DFT results

ScInZr2N4 (R3m), Al substituting for In, 1 in 4; r2SCAN; lattice parameter a: 3.232 angstrom; c: 31.45 angstrom; mean dopant-site bond length (CN = 6): 2.178 angstrom; relative change in volume per atom: -2.072 %
(0001)-oriented hexagonal PrH3O3 surface (P6_3/m, no. 176), 7.5 Å slab; PBE; surface energy: 0.51 J/m2
Na2CdPb (F-43m), (110) surface, 8.0 Å film; WC; surface energy: 0.51 J/m2
(10-10)-oriented NiAs-type BiNi surface, 10.7 Å slab; PBE (remark: doubtful: it includes the strain energy of another functional's geometry); surface energy: 0.69 J/m2
monoclinic TaNbP2 (Cm, no. 8); PBE (remark: without LO-TO splitting); top zone-centre optical mode: 417 cm⁻¹
Sc2Te3 (R-3m), sheet, 1 layer; MACE-MPA-0+D3(BJ) (machine-learned potential); cleavage energy E_cl: 0.39 J/m2
(11-20)-oriented trigonal MgZnO2 surface (P3m1, no. 156), 8.2 Å slab; PET-OMAD-S (machine-learned potential); surface energy: 1.25 J/m2
orthorhombic Li2CoNiO4 (Imma, no. 74), Si-on-Co substitution (SiCo), 1 out of 4; PBEsol; lattice parameter a: 5.638 angstrom; cell parameter along the b axis: 5.582 angstrom; c: 8.221 angstrom; mean dopant-site bond length (CN = 6): 1.810 angstrom; relative change in volume per atom: 0.032 %
wurtzite MgTe (P63mc), neutral Mg interstitial, 36-atom cell, Te-rich; MACE-MPA-0 (machine-learned potential); defect formation energy: 3.33 eV
rhombohedral Zn2SeTe (R3m, no. 160), neutral Se vacancy defect (VSe), 28 atoms per supercell, pure elements as reference; PBE; defect formation energy: 3.34 eV
orthorhombic HfVO4 (Cmmm, no. 65); r2SCAN+D3(BJ); largest on-site spin moment: 0.819 μB
tetragonal SrLaBi (I4/mmm, no. 139); PET-MAD-S 1.6 (machine-learned potential); single-crystal elastic constant C44: 24.14 GPa; Poisson's ratio (Voigt–Reuss–Hill average): 0.240; polycrystalline longitudinal sound velocity: 3.081 km s⁻¹; transverse acoustic velocity v_T in polycrystalline form: 1.803 km s⁻¹; Θ_D (elastic): 179.8 K
rock-salt ZrN (Fm-3m, no. 225); r2SCAN; D(E) averaged from about 0.2 eV below to about 0.2 eV above E_F: 0.326 states/eV per atom; avg. Fermi velocity v_F: 10.40 10⁵ m/s
(11-20)-oriented rhombohedral GaAlPSb surface (R3m, no. 160), 8.2 Å slab; PBEsol; average nearest-neighbor distance: 2.428 angstrom; slab thickness d between the centres of the outermost atoms: 7.289 angstrom; smallest interatomic separation: 2.341 angstrom
rhombohedral K3CO3F (R-3c, no. 167); PBE; lattice parameter a: 7.584 angstrom; c: 16.45 angstrom [observed: a = 7.418, c = 16.392 Å (diffraction)]
(11-20)-oriented trigonal AgCuClBr surface (P3m1, no. 156), 7.9 Å slab; LDA (remark: doubtful: it includes the strain energy of another functional's geometry); surface energy: 0.13 J/m2
NaHfGa8 (C2/m); PBEsol; lattice parameter a: 13.06 angstrom; cell parameter along the b axis: 4.494 angstrom; c: 6.867 angstrom; mass density: 6.688 g/cm³; average nearest-neighbor distance: 2.689 angstrom; interaxial angle β in the conventional cell: 110.7 deg
orthorhombic GaTeCl (Pnnm, no. 58), nanosheet, 2 ML; PBE+D3(BJ); cleavage energy E_cl: 0.27 J/m2
InGa3Al2N6 (P-4m2), Zn substituting for In, 1 in 4; PBEsol; computed largest spacing between adjacent energy levels near the Fermi level: 1.499 eV; computed E_LUMO − E_HOMO: 0.000 eV
Sb2SeTe2, neutral Sb vacancy defect (VSb) (next to 6 Te) in a sheet, 35-atom host supercell; PBEsol; largest on-site spin moment: 0.063 μB
CdHgS2 (R3m), neutral F interstitial, 28-atom cell; r2SCAN; maximum host-atom displacement Δr_max: 0.218 angstrom
(11-20)-oriented trigonal CdHgZnSe3 surface (P3m1, no. 156), 4.3 Å slab; PET-OMat-S (machine-learned potential); surface energy: 0.15 J/m2
(1 1 0)-oriented tetragonal Na2HF surface (P4/mmm, no. 123), 9.4 Å slab; HSE06@PBE; computed E_g: 4.52 eV
Si2Ge2H, nanosheet, outermost H replaced by Cl; PBEsol; VBM depth below vacuum: 5.58 eV